| compound | space group | theory | volume [Å³/atom] | lab value |
|---|---|---|---|---|
| Cu<sub>3</sub>NaF<sub>7</sub> | C2/c | r2SCAN+U | 12 | volume 12.06 Å³/atom (diffraction) |